Calculated properties

tetragonal Na₅GdMo₄O₁₆ (I4₁/a)
functional: HSE06
calculated minimum direct band gap: 5.41 eV
calculated band gap in the presence of spin-orbit coupling: 5.40 eV

triclinic TmMoO₄ (010) surface (P-1)
functional: r2SCAN
remark: 4f levels left out
IP: 3.78 eV

tetragonal MgZn₃Se₄ (I-42m)
functional: HSEsol
calculated minimum direct band gap: 2.62 eV
crystal density: 4.80 g cm⁻³
energy above the convex hull of competing phases: 17 meV/atom

rhombohedral Co₃Te₈ (10-10) surface (R-3)
functional: r2SCAN
remark: on (10−10), next to Co and Te
r²SCAN barrier height E_b for dissociative chemisorption of gaseous H₂: 0.602 eV
dissociative chemisorption energy of H₂ with fragments on neighbouring sites at the r²SCAN level: 0.56 eV
r2SCAN TS energy for H₂ dissociation relative to the gas-phase molecule and clean surface: 0.60 eV

monoclinic Hf₂NiP (P2₁/m)
functional: r2SCAN
shear modulus G: 104 GPa
Young modulus: 260 GPa

La4Ga2O9 (P21/c)
functional: DD-r2SCANH with spin-orbit coupling
calculated bandgap: 6.43 eV

Mg4ZnO5 (C2/m)
functional: r2SCAN
ion-clamped dielectric constant (r²SCAN): 3.28

monoclinic AgGeSiP₃ (010) surface (Cm)
functional: RPBE
RPBE adsorption energy of NH₃: -1.08 eV

YSc3O6 (P21/m), interstitial Li
functional: a hydrogen-like model (on r2SCAN's band mass)
remark: a hydrogen-like estimate
donor energy level below the bottom of the conduction band: 0.04 eV
deepest defect transition level, from the nearer of the VBM and CBM: 0.04 eV

monoclinic Zr₆As₂O (C2/m), interstitial O (Oᵢ)
functional: r2SCAN
interstitial oxygen binding energy: 5.72 eV
volume occupied by a single inserted O atom: -0.6 Å^3
change in total cell magnetisation on addition of one oxygen atom: 0.00 Bohr magnetons

tetragonal AgMg₂AlSe₄ (I-42m)
functional: r2SCAN
crystal density: 4.08 g cm⁻³
energy above the convex hull of competing phases: -1 meV/atom
cohesive energy per atom: 3.61 eV per atom

LaB6 (Pm-3m)
functional: r2SCAN
shear modulus G: 141 GPa
Young modulus: 335 GPa
experiment: Young's modulus 479 GPa (298 K)

chrysoberyl-type beryllium chromite, neutral Cr vacancy (V_Cr), Cr-rich limit
functional: r2SCAN+U
defect formation enthalpy ΔH_f: 7.06 eV

orthorhombic Li₂MgZrO₄ (Imm2)
functional: HSE06
calculated bandgap: 4.72 eV

tetragonal CuZn₂GaS₄ (102) surface (I-4)
functional: r2SCAN
surface energy σ: 0.57 J m-2

trigonal Ni₁₅Ti₄O₂₄ (P-3m1)
functional: r2SCAN
crystal density: 5.65 g cm⁻³
energy above the convex hull of competing phases: -5 meV/atom
cohesive energy per atom: 5.42 eV per atom

cubic Laves phase ThIr₂ (100) surface
functional: BEEF-vdW, on RPBE's structures
E_ads(O) from BEEF-vdW: -2.22 eV
ΔE_CO* (BEEF-vdW): -2.70 eV
BEEF-vdW adsorption energy difference E_ads(O) − E_ads(CO): 0.48 eV

MgAl2SiN4 (Pmn21), (110) surface
functional: r2SCAN
IP: 5.06 eV

η-Hf₃N₂ (0001) surface
functional: r2SCAN
r2SCAN molecular adsorption energy of H₂O: -0.94 eV

orthorhombic magnesium tantalate (Pbcn)
functional: HSE06
calculated bandgap: 5.76 eV
experiment: MgTa2O6 (P42/mnm): optical gap 4.28 eV (at an unstated temperature, from the absorption edge in transmission, on a single crystal)

MnGaAl2 (P42/mnm)
functional: r2SCAN
V/N: 16.3 Å³/atom

monoclinic Be₂Sn₂AsP₃ (C2), Ga substituting for Sn (Ga_Sn)
functional: the study of a defect (r2SCAN, against HSE06's band edges)
ΔH_f of the defect at E_F = E_VBM + E_g/2 in its most favorable growth limit: 0.05 eV
ΔH_f of the defect at E_F = E_VBM + E_g/2 on its energetically preferred site, in its most favorable growth limit: 0.05 eV

Sc2InSe4 (Cmcm)
functional: HSE06
calculated bandgap: 0.00 eV

2H-silicon carbide (P6₃mc)
functional: HSE06 with spin-orbit coupling where it matters, at 300 K
HSE06 electron DOS mass: 0.56 mₑ

Sr5Sn2P6 (Pbam)
functional: r2SCAN
ΔH_f: -1.03 eV per atom

monoclinic La₃AsTe₃ (P2₁/m)
functional: r2SCAN+rVV10
magnetic moment: 0.00 μB per atom

tetragonal SrAc₅Te₈ (I-4)
functional: r2SCAN+rVV10
shear modulus G: 24 GPa
Young modulus: 63 GPa

rhombohedral Cs₂AuZn (R3m)
functional: rev-vdW-DF2
ΔH_f: -0.19 eV per atom

triclinic Cu₁₆GaAl₁₅Se₂₄S₈ (P1)
functional: B3LYP
calculated bandgap: 2.54 eV

tetragonal AgCuAl₂Te₄ (I-4)
functional: r2SCAN+rVV10
incompressibility: 54 GPa

LuZrN2 (R-3m), neutral N vacancy
functional: r2SCAN
change in total supercell magnetisation on introducing a vacancy: 0.00 Bohr magnetons

monoclinic YBi₁₅O₂₄ (Pm)
functional: r2SCAN
V/N: 17.1 Å³/atom